DFT results

1. Ba2NiPtRu2Ge4 [P-4m2]: PBEsol computed energy gap 0.00 eV
2. Mg2ScCrO6 [C2/m]: PBEsol computed energy gap 0.00 eV
3. HfTi2VO8 [C222], (100)-plane biaxial strain: -0.8%: SCAN computed energy gap 0.53 eV
4. HgMn6S7 [I-4m2]: MS1 computed energy gap 0.63 eV
5. CaC4O4 [I41/amd], -0.8% uniaxial strain along [100]: LAK computed energy gap 4.40 eV
6. Sb2InSn [P4/mmm], (001) in-plane biaxial strain of -3%, no out-of-plane cell relaxation: HISS computed energy gap 0.00 eV
7. SiPd2 [I4/mmm], +3.38% shear, axes [100] and [001]: LDA+SOC computed energy gap 0.00 eV [measured: unstrained SiPd2 (P-62m): band gap 0 eV (a metal, no gap)]
8. ordered InSe0.5S0.5, sheet: GLLB-SC computed energy gap 2.88 eV
9. InGa3Al3As7 [R3m]: PBEsol computed energy gap 0.35 eV
10. Co3PtAl4 [Pmmm]: HSE06 computed energy gap 0.00 eV
11. AgInSn [C2/m], +1% uniaxial deformation along [001]: HSE06 (remark: doubtful: it relaxed to a cell whose proportions differ from the given one's by over 8%) computed energy gap 0.00 eV
12. C3H5N3O8 [Cmc2_1], (001)-plane biaxial strain: -1.5%: rVV10 computed energy gap 3.41 eV
13. MnP-type rhodium monoarsenide: r²SCAN computed energy gap 0.00 eV [measured: band gap 0 eV (B31, a metal, no gap)]
14. Al3B5N5As3 [P3m1]: N12-SX computed energy gap 0.00 eV
15. manganese disulfide [R-3m]: TM computed energy gap 0.00 eV [measured: MnS2 (Pa-3): band gap 2.0 eV (approximate value quoted from Zhou et al.)]
16. MnAg2Sn [Fm-3m]: PBEsol+DMFT computed energy gap 0.00 eV
17. Zn2Ge2PAs3 [P1]: SCAN+rVV10 computed energy gap 0.00 eV
18. CaMgCu2As2 [P-3m1], at the lattice parameters of CaMgCu2P2: r2SCAN+D3(BJ) computed energy gap 0.00 eV
19. B4P3As [P3m1], +1.2% shear, axes [11-20] and [1-100]: HSE06 computed energy gap 1.60 eV
20. ordered Cs0.5K0.5SnAs [P3m1]: HSEsol computed energy gap 0.60 eV
21. Na2YAsO4 [P2/m]: HSE06 computed energy gap 2.40 eV
22. K2SI3Br3 [Fmm2]: r²SCAN computed energy gap 0.78 eV
23. Ni2S [Cmcm]: HSE03 computed energy gap 0.00 eV
24. HfZrW2Se2Te6 [Pm]: HSE06 computed energy gap 0.00 eV